Computed values

AuBaGeZn2 (space group I4mm), Ag_Au, 1/5 substitution by DFT (PBEsol) -> electronic DOS in a window of about ±0.4 eV centered on the Fermi energy 0.385 states/eV per atom
Heusler AlCo2Nb, neutral v_Nb, 32-atom supercell by r2SCAN meta-GGA (remark: doubtful) -> electron spin polarization in an energy window around EF 39.73 %
AlBa2PPt6 (space group R-3m) by DFT (PBEsol) -> cell volume per atom 20.7 Å^3/atom
AgPSr (space group P63/mmc) by PET-OMAD-S+D3(BJ) (machine-learned potential) -> cell volume per atom 21.4 Å^3/atom; vs measured: volume 23.09 Å³/atom (diffraction)